DFT results

We ran GGA-PBEsol on ordered Sn0.125Si0.875C [#8] (P = 6 GPa) and found that its mean atomic volume is 10.7 A^3/atom.

We ran rigid-ion Morse (force field) on Zr2GeSiO8 [#82] and found that its mean atomic volume is 10.2 A^3/atom.

In experiments on Y (P63/mmc), the volume is 33.01 Å³/atom (diffraction). We ran GGA-PBE on hcp Y [P63/mmc] and found that its mean atomic volume is 32.8 A^3/atom.

When HfTiSr2O6 [#123] (P = 4.5 GPa) is calculated with GGA-PBE, the mean atomic volume is 12.9 A^3/atom.

We ran vdW-DF-cx on Al3AuHf2 [#166] (+2.4% (11-20) biaxial strain) and found that its mean atomic volume is 17.9 A^3/atom.

When ZrCu [#221] (-0.5% strain applied along the [110] axis) is calculated with r²SCAN, the mean atomic volume is 17.2 A^3/atom.

When unstrained MnB2 (P6/mmm) is measured, the volume is 7.92 Å³/atom (diffraction). We ran GGA-PBEsol on manganese diboride (MnB2) [#191] (+2.25% (0001) biaxial strain) and found that its mean atomic volume is 7.7 A^3/atom.

When Sb2InP3 [#187] is calculated with GGA-PBE, the mean atomic volume is 27.1 A^3/atom.